Calculated properties

SbInO3 in Pnma | HSE06 | formation energy -1.32 eV/atom
ZnAuAl2Ba in I4mm | PBEsol | lowest optical phonon at the zone centre (negative if imaginary) 80.95 cm⁻¹ | resistivity from phonons at 300 K (in the basal plane) 23.27 μΩ cm | resistivity from phonons at 300 K (along c) 33.86 μΩ cm | electron-phonon coupling constant λ 0.525 | electrons' mean free path at 300 K 6.048 nm
CaSrRbO6I in R3 | HSE06 | calculated smallest direct gap 4.904 eV
AlPtHfLi in F-43m, constrained to the LiHfPtIn lattice | PBEsol | calculated band gap 1.18 eV
ZnCd2BeS4 in R3m, uniaxial strain ε = +2.4% along [11-20] | PET-OMAD-S+D3(BJ) (machine-learned potential) | energy relative to the unstrained cell 2.112 meV/atom | uniaxial stress, positive in tension 1.421 GPa
Li3SbS4 in I-42m | r2SCAN | volume 21.8 Å³/atom
EuMoCoP2 in I-4m2 | PBEsol+SOC | net magnetic moment 1.35 μB/atom
Cs5HBr2F2 in C2/m | r2SCAN | formation energy -1.99 eV/atom
CdNaCsS2 in I-4m2 | PBEsol | elastic constant C13 12.89 GPa | elastic constant C33 34.10 GPa | elastic constant C44 8.21 GPa | Poisson's ratio (Hill average) 0.272 | longitudinal speed of sound in a polycrystal 3.184 km/s | transverse speed of sound in a polycrystal 1.782 km/s
Zn7S2Se2Te3 in C2/m | PBEsol (remark: without LO-TO splitting) | highest zone-center phonon frequency 238 cm-1
InAgS2 in R3m | PET-OMat-S (machine-learned potential) | formation energy -0.36 eV/atom
SrAgAs in P63/mmc | PBE0 | volume 25.0 Å³/atom; vs lab value: volume 24.55 Å³/atom (diffraction)